Calculated properties

## VSeTe, atomically thin sheet
r2SCAN results
electron affinity: 4.98 eV

## Al3PAs2 (I-4m2, tetragonal), -0.75% uniaxial strain along [100]
GFN1-xTB (tight binding) results
energy relative to the unstrained cell: 0.336 meV/atom
uniaxial stress, positive in tension: -0.674 GPa

## macedonite (lead titanate)
HSE06 results
calculated band gap: 2.86 eV

## silver aluminum sulfide (P3m1, trigonal), +1% uniaxial strain along [1-100]
PBEsol results
volume: 18.0 Å³ per atom
experiment: unstrained AgAlS2 (P3m1): volume 18.14 Å³/atom (diffraction)

## Cu2NiSn (Pm, monoclinic), +0.5% uniaxial strain along [100]
PBEsol results
lattice constant a: 4.697 Å
lattice constant b: 4.264 Å
lattice constant c: 5.315 Å
density: 9.500 g/cm³
mean distance to the nearest neighbour: 2.579 Å
shortest distance from Cu to its first shell of neighbours: 2.541 Å

## CuV4O11 (Cm, monoclinic)
PBE+U results
lattice constant a: 15.26 Å
lattice constant b: 3.616 Å
lattice constant c: 7.374 Å
β of the conventional cell: 104.3 °

## ReSTe (P3m1, trigonal)
PBE+D3(BJ) results
volume: 20.1 Å³ per atom
experiment: ReSTe (F-43m): volume 21.19 Å³/atom (diffraction)

## PbSnO2 (Pmma, orthorhombic)
PBE+D3(BJ) results
calculated band gap: 0.43 eV

## AuLi4 (R-3m, rhombohedral)
PBE results
volume: 18.3 Å³ per atom

## PbCaHf2O6 (P4/mmm, tetragonal), at 3 GPa
PBE0 results
calculated band gap: 5.14 eV

## LaY2LuO6 (P3m1, trigonal)
PBE results
volume: 14.3 Å³ per atom

## ScInSn (F-43m, cubic), on the lattice of ScAuSn
PBE results
mean distance to the nearest neighbour: 2.817 Å
mean distance from the In site to its 8 nearest neighbours: 2.817 Å